With optB88-vdW, we obtain for CoPd3Ge2Si2 (Pm) (at 9 GPa) an atomic volume of 14.4 A^3/atom.
Calculations on Bi₄AsO₄I (C2/m, No. 12) (ε_[001] = +0.75%, uniaxial) with r2SCAN yield an E_strain of 0.280 meV atom⁻¹ and a uniaxial stress (tension positive) of 0.582 GPa.
With PBE, we obtain for Co₇P₅As₂ (Cmc2₁, No. 36) a net spin moment of 0.00 Bohr magnetons per atom.
Calculations on YTaBr₇Cl (P1, No. 1) (-2.4% biaxial strain parallel to (100)) with PET-OMat-S+D3(BJ) (machine-learned potential) yield an atomic volume of 31.8 A^3/atom.
With MACE-MPA-0 (machine-learned potential), we obtain for YGa₃Al₄N₈ (Cm, No. 8) a Voigt–Reuss–Hill shear modulus of 75.03 GPa, an E_Hill of 195.1 GPa, a Poisson's ratio (Hill) of 0.300, a polycrystalline longitudinal elastic wave velocity vl of 7.625 km/s, a S-wave velocity of the polycrystalline material of 4.077 km/s and a Debye temperature (elastic) of 593.6 K.
Calculations on CaSn (Cmcm, No. 63) with WC (remark: doubtful) yield a mean magnitude of the group velocity on the Fermi surface of 4.090 10⁵ m/s.
Calculations on PbNbO3 (Pm-3m) with SCAN yield an atomic volume of 13.5 A^3/atom.
With LAK, we obtain for ordered CdSe₀.₅Te₀.₅ (P3m1, No. 156) (+2.25% biaxial strain parallel to (0001)) (remark: without LO-TO splitting) a highest optical phonon frequency at Γ of 161 cm-1.
With GFN1-xTB (tight binding), we obtain for SC16 GaAs (Pa3̄, No. 205) an atomic volume of 22.1 A^3/atom. When GaAs (F-43m) is measured, the volume is 22.59 Å³/atom (diffraction).
Calculations on MnAlF5 (Cmcm) (spins alternating (001) planes) with mBJ yield a max. atomic spin moment ms of 4.697 μB. Measurements on MnAlF5 (phase not stated) find an ordered moment of 4.05 μB (for Mn, 1.2 K).
Calculations on FePt₂Ni₄ (R3̄m, No. 166) with PBEsol yield a net spin moment of 0.85 Bohr magnetons per atom.
Calculations on ordered In₀.₇₅Ga₀.₂₅Sb₀.₂₅P₀.₇₅ (R3m, No. 160) (-0.5% biaxial strain parallel to (0001)) with HSE06 yield a calculated minimum direct band gap of 0.856 eV.
With PBE, we obtain for GeGa₂Se₂Te₂ (I4̄m2, No. 119) a formation energy of -0.15 eV per atom.
Calculations on Cd₂SbCl (R3̄m, No. 166) with AM05 yield a mean density of states in a window of roughly ±0.2 eV centred on EF of 0.263 states/eV per atom and a mean magnitude of the group velocity on the Fermi surface of 7.062 10⁵ m/s.
With HSE06, we obtain for Cs₂LiSbI₆ (Fm3̄m, No. 225) (P = 6 GPa) a calculated band gap Eg of 1.95 eV.
With PBE+U, we obtain for NaBaTiBiO6 (F-43m) (at 12 GPa) (remark: doubtful) a directionally averaged hole effective mass (harmonic mean) of 1.274 mₑ.